| Crystal | Symmetry | Case | experiment | Functional | Remark | Result |
|---|---|---|---|---|---|---|
| Li₂NaZnF₆ | I4/m, no. 87 | - | - | PBEsol | - | atomic volume 12 Å3/atom |
| Hf₂SnS₂Se₄ | P3m1, no. 156 | +3% biaxial strain in the (0001) plane, other dimensions held | - | optB86b-vdW | - | energy relative to the unstrained structure 18.57 meV/atom; half-trace of the in-plane stress tensor (compression negative) 3.900 GPa |
| ZnInGaSe₃Te | P1, no. 1 | - | - | PBEsol+U | - | calculated direct gap Eg,dir 1.079 eV |
| YZrSnC | P-3m1, no. 164 | - | - | WC | - | calculated energy band gap 0.0 eV |
| Ca₂ZrTiO₆ | C2/m, no. 12 | - | - | SevenNet-l3i5 (machine-learned potential) | - | atomic volume 13 Å3/atom |
| Rb4Li2BiSb | Amm2 | - | - | BEEF-vdW | - | maximum zone-centre phonon frequency ω_max of the modelled cell 470.7 cm-1 |
| N | P63/mmc | - | N2 (Pa-3): highest zone-centre phonon 2328 cm⁻¹ (Raman) | r²SCAN+D3(BJ) | without LO-TO splitting | highest Γ-point phonon frequency 2415 cm-1 |
| AgGeP | R3m, no. 160 | - | - | PBEsol+SOC | - | calculated direct gap Eg,dir 1.098 eV |
| BaCaSb | P4/nmm | - | - | PET-OMat-S (machine-learned potential) | - | atomic volume 38 Å3/atom |
| K₃AlP₂ | Ibam, no. 72 | +0.8% biaxial strain in the (001) plane | - | PBEsol | without LO-TO splitting | highest Γ-point phonon frequency 370 cm-1 |
| Cs₂Na₃LiSbAs | Pm, no. 6 | - | - | PBEsol | - | bulk modulus 14 GPa |
| KAgZrF6 | P312 | at 20 GPa | - | HSE06 | - | calculated energy band gap 4.3 eV |
| Li₂Cd₂PAs | R3m, no. 160 | - | - | SevenNet-l3i5 (machine-learned potential) | without LO-TO splitting | highest Γ-point phonon frequency 271 cm-1 |
| GaAl3N4 | Pmn21 | - | - | r2SCAN | - | εs 9 |
| LiYAuIn | F-43m | - | - | MS-B86bl | - | atomic volume 20 Å3/atom |
| Sn5Si2C | P3m1 | - | - | PBEsol | without LO-TO splitting | highest Γ-point phonon frequency 681 cm-1 |